Calculated properties

Compound	Space group	System	Method	Remark	Result	measured
ordered YZrZn0.5Cd1.5	I4mm	-	DFT-PBEsol	-	E_f -0.2 eV atom⁻¹	-
ordered CaIn0.5Ga0.5N	P4mm	at a pressure of 9 GPa	vdW-DF3-opt1	-	density of electronic states g(E) within roughly 0.2 eV on either side of the Fermi level 0.136 states/eV per atom	-
ScCu4In intermetallic	F-43m	+0.8% axial strain in the [001] direction	PET-OMat-S (machine-learned potential)	-	V/N 15 Å^3/atom	-
bismuth tungsten oxide (Bi2WO6)	Aea2	-2.25% axial strain in the [010] direction	GW (G0W0@HSE06)	-	calculated bandgap 3.7 eV	-
SbAl3As4	P3m1	-	SOGGA	-	density of electronic states g(E) within roughly 0.2 eV on either side of the Fermi level 0.246 states/eV per atom	-
ordered AlAs0.6P0.4	R3m	-	PBE0	-	calculated bandgap 2.7 eV	-
ordered Ga0.4Al0.6Sb	R3m	at a pressure of 4 GPa	DFT-r2SCAN	-	V/N 27 Å^3/atom	-
cadmium mercury sulfide (CdHg2S3)	Cc	-	DFT-PBEsol	-	V/N 25 Å^3/atom	-
ScIr2In intermetallic	Fm-3m	-	DFT-r2SCAN	-	resistivity ρ at 300 K 8 μΩ cm	-
Ba2SeH2	I4/mmm	+1% biaxial strain in the (100) plane	DFT-HSE06	-	length of lattice vector c 13.98 angstrom; D_calc 4.792 g/cm³; avg. NN distance rNN 2.817 angstrom; smallest first-neighbour distance of barium 2.643 angstrom; longest center-to-vertex distance in the Ba coordination polyhedron 2.654 angstrom; out-of-plane strain ε⊥ for the (100) orientation -0.365 %	-
tin fluoride (SnF3)	Fm-3m	-	DFT-r2SCAN	-	E_f -2.6 eV atom⁻¹	-
tungsten phosphide (WP4)	C2/c	-	DFT-PBEsol	-	E_f -0.3 eV atom⁻¹	-
SrCa2Tl2As4	C2/m	on the lattice of SrCa2In2As4	DFT-r2SCAN	without LO-TO splitting	ω_max(Γ) 210 1/cm	-
InCu	P63/mmc	at 10 GPa	DFT-HSE06	-	lowest q = 0 optical phonon frequency ν_opt (minus sign if imaginary) 119.5 1/cm	-
ordered PbGe0.4Si0.6	Imm2	with the lattice vectors of Sn5Ge2Si3	DFT (LDA)	-	density of electronic states g(E) within roughly 0.2 eV on either side of the Fermi level 0.170 states/eV per atom	-
HfPtPd2 intermetallic	P4/mmm	-	HSE12s	-	density of electronic states g(E) within roughly 0.2 eV on either side of the Fermi level 0.119 states/eV per atom	-
copper iridium sulfide (CuIrS2)	P21/m	-	r²SCAN+rVV10	doubtful	hole effective mass (harmonic mean over directions) 0.746 mₑ	-
yttrium scandium indium nitride (YScIn2N4)	I-4m2	ε_biax = +4.5% in the (001) plane, all other strains zero	DFT-r2SCAN	-	avg. NN distance rNN 2.282 angstrom; smallest first-neighbour distance of nitrogen 2.249 angstrom; longest center-to-vertex distance in the N coordination polyhedron 2.474 angstrom	-
cesium yttrium thallium selenide (CsY2TlSe4)	P-6m2	-	MS-B86bl	-	E_f -1.6 eV atom⁻¹	-
La2NiZn intermetallic	Amm2	under biaxial strain of -1.5% in the (001) plane	MS0	-	density of electronic states g(E) within roughly 0.2 eV on either side of the Fermi level 0.929 states/eV per atom; Fermi-surface average of vF 2.470 10⁵ m/s	-
ordered InTe0.5Se0.5	Ima2	-	DFT-PBEsol	-	V/N 29 Å^3/atom	-
wurtzite BAs	-	at a pressure of 16 GPa	DFT-r2SCAN	-	a-axis lattice constant 3.263 angstrom; length of lattice vector c 5.412 angstrom; D_calc 5.704 g/cm³; avg. NN distance rNN 2.005 angstrom; smallest first-neighbour distance of boron 2.005 angstrom; longest center-to-vertex distance in the B coordination polyhedron 2.021 angstrom	BAs (F-43m) at ambient pressure: density = 5.22 g/cm³
SnCdPAs	R3m	-	MACE-MPA-0 (machine-learned potential)	-	lowest q = 0 optical phonon frequency ν_opt (minus sign if imaginary) 52.40 1/cm	-
potassium thallium barium bromide (KTlBa2Br6)	R3	-	WC	-	calculated lowest direct band-gap energy E_dir 4.301 eV	-
In2S2Te	Cc	-	DFT-r2SCAN	-	conduction-band effective mass 0.22 mₑ	-
Ga3N2As	P3m1	under biaxial strain of -1% in the (10-10) plane	DFT-PBEsol	-	V/N 14 Å^3/atom	-
GeSc2Te4	R3m	-	rVV10	-	E_f -0.8 eV atom⁻¹	-
ScHfRuCo intermetallic	F-43m	-	DFT-r2SCAN	-	a-axis lattice constant 6.335 angstrom; D_calc 10.02 g/cm³; avg. NN distance rNN 2.743 angstrom	-
MgCaH2N2	Pnnm	-	DFT-HSE06	-	maximum phonon frequency at Γ (simulation cell) 3347 1/cm	-
B19 MoIr	Pmma	-2% uniaxial strain along [001]	DFT-PBEsol	-	V/N 14 Å^3/atom	unstrained MoIr (Pmma): volume = 14.64 Å³/atom (diffraction)
NbReMo2Se8	Pmm2	+3% biaxial strain in the (010) plane, other dimensions held	TM	-	density of electronic states g(E) within roughly 0.4 eV on either side of the Fermi level 0.426 states/eV per atom	-
cobalt silicide (CoSi2)	I4/mcm	with the lattice vectors of CoGe2	SevenNet-l3i5 (machine-learned potential)	-	maximum phonon frequency at Γ (simulation cell) 246.7 1/cm	-